DFT results

Ag2SiS3 in Cmc21 | HSE06 | volume 21.7 Å³ per atom
ordered Mg0.75Zn0.25S0.25Te0.75 in R3m, No. 160 | PET-OMat-S (machine-learned potential) | volume 30.2 Å³ per atom
TiAg3LiSe4 in P-43m, No. 215 | PBEsol+U | volume 24.8 Å³ per atom
AlInBaTe4 in P4/nbm, No. 125 | r²SCANh+SOC | volume 38.1 Å³ per atom
Ga5IrZr in P4/mmm, No. 123 | PET-OMat-S (machine-learned potential) | volume 17.5 Å³ per atom
3R graphite (C), -2.4% (0001) biaxial strain | rev-vdW-DF2 | volume 8.3 Å³ per atom [lab value: unstrained C (R-3m): volume = 8.74 Å³/atom (diffraction)]
InPd3 in Pm-3m, No. 221, +0.75% (111) biaxial strain | MACE-MPA-0 (machine-learned potential) | volume 17.0 Å³ per atom
Ru2LaAsP in I4mm, No. 107 | LDA | volume 17.3 Å³ per atom
TiAg2CdS4 in I-4, No. 82 | r²SCAN | volume 23.3 Å³ per atom
V3Mo5 in P4/mmm | PBEsol | volume 14.3 Å³ per atom
AgGeSiP3 in Cm | HSE06 | volume 20.1 Å³ per atom
PdAuSb in F-43m, No. 216 | MS-B86bl | volume 21.0 Å³ per atom
Ni2MgB2 in I4/mmm, No. 139 | MACE-MPA-0 (machine-learned potential) | volume 9.8 Å³ per atom
MoLi2NaF6 in R-3, No. 148, +1.5% uniaxial deformation along [0001] | r²SCAN | volume 12.0 Å³ per atom
ordered Cs2ZnSn0.5Si0.5 in Amm2, No. 38 | HSE06 | volume 41.9 Å³ per atom
NaCaYF6 in P3 | PET-MAD-S 1.6 (machine-learned potential) | volume 12.1 Å³ per atom
ordered Ru3Zn2Si0.5Ge0.5 in C2/m, No. 12 | r²SCAN+SOC | volume 13.2 Å³ per atom
ordered PbS0.8Se0.2 in R-3m, No. 166 | LDA | volume 25.0 Å³ per atom
AgZrTi in I4mm, No. 107 | optB88-vdW | volume 19.4 Å³ per atom
CdMgS2 in P4/mmm | SevenNet-l3i5 (machine-learned potential) | volume 19.6 Å³ per atom
Cu4Si in Im-3m, No. 229 | PBEsol | volume 14.5 Å³ per atom
VLuO4 in P2/c, No. 13 | WC | volume 10.9 Å³ per atom [lab value: VLuO4 (I41/amd): volume = 12.80 Å³/atom (298 K, diffraction)]
CsAuCuTe2 in Cmme | r²SCAN | volume 33.2 Å³ per atom
AgTiF6 in P-1, No. 2, +0.5% (001) biaxial strain | PBEsol | volume 14.7 Å³ per atom [lab value: unstrained AgTiF6 (P-1): volume = 14.10 Å³/atom (diffraction)]
SiP in P-3m1, No. 164, +0.5% (0001) biaxial strain | LDA | volume 19.6 Å³ per atom [lab value: unstrained SiP (Cmc21): volume = 20.64 Å³/atom (293 K, diffraction)]
PbGe7 in R3, No. 146 | PBEsol | volume 22.4 Å³ per atom
Co6Ru2FeLa3 in C2/m, No. 12 | r²SCAN | volume 18.8 Å³ per atom
L21 AlCu2Ti, +2% (110) biaxial strain | HISS | volume 13.8 Å³ per atom [lab value: unstrained AlCu2Ti (Fm-3m): volume = 13.66 Å³/atom (diffraction)]
FeRh2In in P4/mmm, -4.5% uniaxial strain along [100] | PBEsol | volume 14.5 Å³ per atom
Cu2ScInO2Te2 in P4mm, No. 99 | r²SCAN | volume 17.8 Å³ per atom
Nb3Ti3Ge2Si in P-62m | r²SCAN+D3(BJ)+SOC | volume 16.0 Å³ per atom
SnAg4Sb in P4/mmm, No. 123 | AM05 | volume 19.4 Å³ per atom